## In<sub>2</sub>Cu<sub>2</sub>Sb (space group P-3m1, trigonal)
DFT (PBEsol) results
lowest zone-center optical phonon frequency (negative if imaginary): 76.98 cm^-1

## Zr2VC2N (space group I4/mmm)
DFT (PBEsol) results
net magnetic moment μ: 0.0 μB/atom

## Al<sub>5</sub>Rh<sub>4</sub>Ru (space group P4/mmm, tetragonal)
DFT (r2SCAN) results
cell volume per atom: 13 A^3/atom

## Ti6O (space group P-31m), -1% uniaxial strain along [11-20]
hybrid DFT (HSE06) results
lowest zone-center optical phonon frequency (negative if imaginary): 174.1 cm^-1

## FePdRhGe (space group F-43m)
DFT (r2SCAN) results
density of states N(E) averaged over approximately E<sub>F</sub> ± 0.2 eV: 0.770 states/eV per atom
average band velocity magnitude at E<sub>F</sub>: 3.272 10⁵ m/s
spin polarization ratio near the Fermi energy: -33.75 %
largest local spin magnetic moment μ<sub>spin</sub>: 3.222 μB

## ordered Sr<sub>0.5</sub>Ca<sub>0.5</sub>Si<sub>2</sub> (space group P-3m1, trigonal)
WC results
density of states N(E) averaged over approximately E<sub>F</sub> ± 0.2 eV: 0.200 states/eV per atom

## CoFe<sub>7</sub> (space group R-3m, rhombohedral)
DFT (r2SCAN) results
lowest zone-center optical phonon frequency (negative if imaginary): 162.4 cm^-1

## BiYO<sub>3</sub> (space group R-3, rhombohedral)
DFT (PBEsol) results
calculated VBM–CBM gap: 2.5 eV
expt.: BiYO3 (defective fluorite-type cubic, Fm-3m): smallest direct gap 3.6 eV (film, spectroscopic ellipsometry and optical transmission)

## ordered Sc<sub>0.5</sub>In<sub>0.25</sub>Al<sub>0.25</sub>N (space group P3m1, trigonal), using the Sc<sub>2</sub>GaAlN<sub>4</sub> cell parameters
DD-PBE0 results
calculated E<sub>g</sub> (direct): 3.347 eV

## ZrY<sub>2</sub>C<sub>3</sub> (space group I4/mmm, tetragonal)
DFT (PBEsol) results
remark: without LO-TO splitting
ω<sub>max</sub>(Γ): 523 cm^-1

## NbHfCSb (space group P6<sub>3</sub>mc, hexagonal)
DFT (PBEsol) results
lowest zone-center optical phonon frequency (negative if imaginary): 75.15 cm^-1
basal-plane resistivity due to electron-phonon scattering at 300 K: 20.44 μΩ cm
ρ<sub>ph</sub>(300 K) along c: 23.65 μΩ cm
dimensionless electron–phonon coupling λ<sub>el</sub>-ph: 0.287
electronic mean free path at T = 300 K: 10.51 nm

## PdIrBaO<sub>6</sub> (space group P312, trigonal), ε<sub>biax</sub> = -1.6% in the (0001) plane
MACE-MPA-0 (machine-learned potential) results
lowest zone-center optical phonon frequency (negative if imaginary): 82.72 cm^-1